DFT results

formula, symmetry, lab value, method, remark, result
Ti3VC4, Pm-3m, -, PBEsol, without LO-TO splitting, highest Γ-point phonon frequency 622 cm^-1
beta-HgS, "F-43m, #216", volume 25.05 Å³/atom (diffraction), PBEsol, -, average volume per atom 25.5 Å^3/atom